According to HSE06+D3(BJ), 2H-TaS2 (ε_[1-100] = +3%, uniaxial) has a calculated band gap of 0.00 eV.

According to PBEsol, Sr3W2O9 (space group #166) has a formation energy of -2.76 eV/atom.

At the BEEF-vdW level, Y3ScO (space group #221) shows a lowest optical phonon at the zone centre (negative if imaginary) of 137.3 cm⁻¹.

At the evGW0@r²SCAN level, V2MoO8 (space group #35) (ε_[010] = -0.75%, uniaxial) shows a calculated smallest direct gap of 2.971 eV.

According to r²SCAN+D3(BJ), CdPSeS2 (space group C2/m) (remark: without LO-TO splitting) has a highest zone-center phonon frequency of 563 cm-1.

At the r2SCAN level, Mg3Cu2In (space group P4/mmm) (on the lattice of Mg3Au2In) shows a density of states within about 0.2 eV of the Fermi level of 0.302 states/eV per atom.

According to optPBE-vdW, Ta2CN (space group #156) (-2% (0001) biaxial strain) has a density of states within about 0.2 eV of the Fermi level of 0.593 states/eV per atom, a mean Fermi velocity of 3.541 10⁵ m/s, an energy relative to the unstrained cell of 9.408 meV/atom and a mean in-plane stress, positive in tension of -5.651 GPa.

According to rSCAN, Mn3SnGe2 (space group #191) has a calculated band gap of 0.00 eV.

According to r2SCAN, Sr2Ir (space group #225) has a formation energy of -0.12 eV/atom.

According to HSE06, Sc2AlGaN4 (space group #12) has a volume of 10.0 Å³/atom.

At the HSE06 level, Y4Se5S (space group P-1) shows a calculated band gap of 1.93 eV.

As measured, BaTiO3 (P4mm) has a highest zone-centre phonon of 515 cm⁻¹ (single crystal, Raman). According to SOGGA, tetragonal BaTiO3 (remark: without LO-TO splitting) has a highest zone-center phonon frequency of 504 cm-1.

At the BEEF-vdW level, MgAu2SiSe4 (space group #121) (remark: without LO-TO splitting) shows a highest zone-center phonon frequency of 372 cm-1.

According to r2SCAN, NbPd2 (space group I4/mmm) has a density of 10.64 g/cm³, a mean distance to the nearest neighbour of 2.749 Å, a lattice constant a of 3.366 Å, a lattice constant c of 8.418 Å and a mean distance from the Nb site to its 10 nearest neighbours of 2.766 Å.

At the HSE06 level, Ag2HgSiSTe3 (space group #8) shows a calculated smallest direct gap of 1.116 eV.

When K2ThCu2S4 (C2/m) at ambient pressure is measured, the band gap is 2.17 eV (optical measurement). According to HSE06, K2ThCu2S4 (space group #12) (external pressure of 3 GPa) has a calculated band gap of 1.95 eV.